- orthorhombic bismuth triselenide [No. 62], 2D slab, 2-layer slab: HSE06@PBE calculated Eg^dir 1.607 eV; vs experiment: Bi2Se3 (tetradymite-type, 6 quintuple layers, R-3m): optical gap = 0.5 eV (few layers, film, 6 layers, optical absorption)